BLYP gives CsCl-type AuLi (Pm3̄m, no. 221) a computed band gap of 0.00 eV. WC predicts that rock-salt carborundum (Fm3̄m, no. 225) has an electronic DOS in a window of about ±0.2 eV centered on the Fermi energy of 0.136 states/eV per atom. DFT-PBEsol gives Pb₃O₂Se (I4/mmm, no. 139) a theoretical density of 9.408 g/cm3, a mean distance to the closest neighbouring atom of 2.520 Å, a length of lattice vector a of 3.981 Å, a unit cell dimension c of 16.31 Å and a mean distance between the Pb site and its first-shell neighbors of 2.701 Å. HSE06@PBE gives Zn₃S₂Se (P3m1, no. 156) (+1.2% biaxial strain parallel to (0001)) a computed band gap of 2.54 eV. DFT-PBEsol predicts that ordered AgTa₀.₅Nb₀.₅O₃ (R3, no. 146) (+1.2% biaxial strain parallel to (0001)) has a length of lattice vector a of 5.541 Å, a unit cell dimension c of 13.65 Å, a theoretical density of 8.039 g/cm3, a mean distance to the closest neighbouring atom of 2.027 Å, a minimum distance from Ag to its nearest neighbors of 2.395 Å and a d_max from Ag to its first coordination shell of 2.400 Å. DFT (LDA) predicts that ordered Sc₀.₅Ga₀.₅N (P4̄m2, no. 115) (remark: without LO-TO splitting) has a highest phonon wavenumber at q = 0 (without LO–TO splitting) of 656 cm⁻¹. DFT-PBE gives tantalum niobium vanadium nitride (TaNb₂VN₄) (R3m, no. 160) (pressurized to 3 GPa) an electronic DOS in a window of about ±0.2 eV centered on the Fermi energy of 0.601 states/eV per atom. DFT-PBE predicts that In2Ga5P7 (R3m) (-0.75% biaxial strain in the (0001) plane) has a cell volume per atom of 22.2 Å³/atom. PBE+D3 predicts that wurtzite indium mononitride (pressurized to 3 GPa) has a cell volume per atom of 15.9 Å³/atom. When InN (P63mc) at ambient pressure is measured, the volume is 15.39 Å³/atom (diffraction). SevenNet-0 (machine-learned potential) predicts that ordered InAg₂Cl₂.₅Br₀.₅ (P3m1, no. 156) (+1% biaxial strain parallel to (101̄0)) has a strain energy per atom of 0.364 meV atom⁻¹ and an average in-plane stress (σ_xx + σ_yy)/2 (tensile > 0) of 0.188 GPa. DFT-PBE predicts that a freestanding sheet of GaSbTe₃ has an E_vac − E_CBM of 4.65 eV. DFT-PBEsol predicts that Ga5P2As2Sb (Cm) (+1% biaxial strain in the (001) plane) has a length of lattice vector a of 13.39 Å, a lattice constant b of 4.042 Å, a unit cell dimension c of 9.793 Å, a theoretical density of 4.944 g/cm3, a mean distance to the closest neighbouring atom of 2.412 Å and a minimum distance from P to its nearest neighbors of 2.357 Å.